First-principles data

Task: estimate the r2SCAN and r2SCAN+rVV10 result for 2H-molybdenum(IV) selenide.
Answer: electronic permittivity 12.9, ionic permittivity 0.30, refractive index 3.59, birefringence 1.395, reflectance below the gap 0.319 and electronic polarisability 11.8 Å³ per formula unit
When it is measured, the electronic permittivity is 17.1 (2H, in the basal plane, infrared reflectivity), the refractive index is 4.22 and the size of the birefringence is 1.44 (layered, uniaxial, at 1550 nm, optically negative, spectroscopic ellipsometry).

Task: estimate the r2SCAN+rVV10 result for CdSnAsP [R3m, no. 160] (remark: without LO-TO splitting).
Answer: highest zone-center phonon 331 cm⁻¹

Task: estimate the r²SCAN result for CdSiAsP [Cc, no. 9] (for T = 600 K).
Answer: median free path (heat carriers) 170 nm, median speed (heat carriers) 2.6 km/s and median lifetime (heat carriers) 61 ps

Q: What does r²SCAN give for NaVS2 [R3m, no. 160]?
A: The mean phonon frequency (Na) is 164 cm-1, the mean phonon frequency (V) is 190 cm-1 and the mean phonon frequency (S) is 242 cm-1.

Q: What does r²SCAN give for TlSb4F13 [I-4]?
A: The highest phonon frequency is 584 cm-1, the highest longitudinal phonon frequency at gamma is 584 cm-1, the mean phonon frequency is 226 cm-1, the Debye temperature of the mean phonon frequency is 433 K, the widest phonon gap is 141 cm-1 and the zero point energy is 42.0 meV/atom.

Q: What does r²SCAN give for Na2O2 [P-62m]?
A: The mean on site force constant (Na) is 73 N/m and the mean on site force constant (O) is 168 N/m.

Task: estimate the r²SCAN result for KCa2(HPO4)(H2PO4)3·2H2O [P1, no. 1].
Answer: electron Frohlich coupling 3.39, electron polaron binding 224 meV, electron polaron mass 1.1 m_e and mean longitudinal polar phonon 63 meV

Task: estimate the r²SCAN result for behoite (beryllium dihydroxide).
Answer: elastic constant (C44) 51.9 GPa, elastic constant (C55) 61.5 GPa and elastic constant (C66) 35.1 GPa

Task: estimate the HSE06 + spin-orbit coupling result for positive charge carriers (holes) in Ca2WO5 [C2, no. 5].
Answer: highest power factor over relaxation time (300 K) 15 ×10¹⁰ W/(m K² s), highest power factor over relaxation time (600 K) 31 ×10¹⁰ W/(m K² s) and highest power factor over relaxation time (900 K) 37 ×10¹⁰ W/(m K² s)

Task: estimate the r²SCAN result for NaZnSiO3(OH) [P212121] (at 300 K).
Answer: lattice thermal conductivity 1.9 W/(m K), isotopically pure lattice thermal conductivity 1.9 W/(m K), lattice thermal conductivity in 100 nm grains 1.6 W/(m K), lattice thermal diffusivity 0.83 mm²/s, isochoric heat capacity 2.34 MJ/(m³ K) and heat capacity weighted anharmonic linewidth percent of frequency 3.9

Q: What does r2SCAN+rVV10 give for CuC2S2O6F6 [P-1]?
A: The nearest neighbours (C–F) is 1.33 Å, the nearest neighbours (S–O) is 1.44 Å and the nearest neighbours (Cu–O) is 1.96 Å.

Q: What does r2SCAN + spin-orbit coupling give for electron transport in TiP2S6 [Fdd2, no. 43] (remark: The undoped crystal's own electrons and holes change the coefficient by 10 μV/K or more up to 10¹⁸ per cm³ at 900 K, and the second set's often at heavier doping and lower temperature too. Those values hang on the gap, and on giving electrons and holes the same relaxation time. r2SCAN usually makes a gap too narrow. HSE06 gives these bands a gap of 2.37 eV)?
A: The highest power factor over relaxation time (300 K) is 9.1 ×10¹⁰ W/(m K² s), the highest power factor over relaxation time (600 K) is 9.4 ×10¹⁰ W/(m K² s) and the highest power factor over relaxation time (900 K) is 8.4 ×10¹⁰ W/(m K² s).

Q: What does r²SCAN give for trinickel silicide [Pm-3m, no. 221] (for T = 600 K)?
A: The frequency below which heat is carried (50%) is 111 cm-1 and the frequency below which heat is carried (90%) is 239 cm-1.

Q: What does r²SCAN give for BiSiF7 [P21] (at 300 K)?
A: The lattice thermal conductivity is 1.1 W/(m K), the isotopically pure lattice thermal conductivity is 1.1 W/(m K), the lattice thermal conductivity in 100 nm grains is 1.0 W/(m K), the lattice thermal diffusivity is 0.46 mm²/s, the isochoric heat capacity is 2.48 MJ/(m³ K) and the heat capacity weighted anharmonic linewidth percent of frequency is 4.5.

Q: What does r²SCAN give for Ca3Ga2Sn2SiO12 [I41/acd]?
A: The isochoric specific heat at 298 K is 0.513 J/(g K).

Q: What does r2SCAN+U give for manganous carbonate [P2/c, no. 13]?
A: The mean phonon frequency (Mn) is 182 cm-1, the mean phonon frequency (C) is 1013 cm-1 and the mean phonon frequency (O) is 513 cm-1.